icosahedral boron arsenide (B6As): theory against experiment

### Debye temperature
| source | value | notes |
|---|---|---|
| r2SCAN meta-GGA | 1113 K | calculated |
| measured | 940 K | boron carbide type, rhombohedral, from elastic constants, from sound velocities |

### Bulk modulus
| source | value | notes |
|---|---|---|
| AFQMC on the volume (with the RPA's size correction and r2SCAN's curve) | 195.4 GPa | calculated |
| r2SCAN+rVV10 | 193 GPa | calculated |
| r2SCAN meta-GGA | 191 GPa | calculated |
| the RPA on the bulk modulus (on r2SCAN's orbitals) | 191 GPa | calculated |
| measured | 150 GPa | powder, 300 K, synchrotron X-ray diffraction in a diamond anvil cell |

### Lattice constant c
| source | value | notes |
|---|---|---|
| r2SCAN meta-GGA | 11.9 Å | calculated |
| DFT (PBEsol) | 11.85 Å | calculated |
| DFT (PBE) | 11.92 Å | calculated |
| measured | 11.894 Å | rhombohedral, alpha-boron related, hexagonal setting, powder X-ray diffraction |

### Density
| source | value | notes |
|---|---|---|
| HSE06+D3 | 3.71 g/cm³ | calculated |
| r2SCAN+rVV10 | 3.61 g/cm³ | calculated |
| DFT (PBEsol) | 3.61 g/cm³ | calculated |
| DFT (PBE) | 3.562 g/cm³ | calculated |
| r2SCAN meta-GGA | 3.59 g/cm³ | calculated |
| measured | 3.583 g/cm³ | boron carbide type, rhombohedral, 300 K, X-ray |

### Band gap
| source | value | notes |
|---|---|---|
| an optimally tuned hybrid with spin-orbit coupling | 3.61 eV | calculated |
| DFT (PBEsol) | 2.62 eV | calculated |
| r2SCAN meta-GGA | 2.88 eV | calculated |
| GW (G₀W₀@r2SCAN) | 3.57 eV | calculated |
| PW91 | 2.68 eV | calculated |
| revPBE | 2.70 eV | calculated |
| DFT-LDA | 2.69 eV | calculated |
| HSE06, with r2SCAN's spin-orbit correction | 3.40 eV | calculated |
| HSE06 hybrid DFT | 3.40 eV | calculated |
| PBEsol+D3(BJ) | 2.62 eV | calculated |
| r2SCAN+D4 | 2.89 eV | calculated |
| DD-RSH-CAM with spin-orbit coupling | 3.53 eV | calculated |
| WC | 2.63 eV | calculated |
| DFT (PBE) | 2.65 eV | calculated |
| measured | 3.2 eV | - |
| measured | 3.47 eV | 0 K, photoluminescence at 8-294 K |
| measured | 3.37 eV | 294 K, photoluminescence |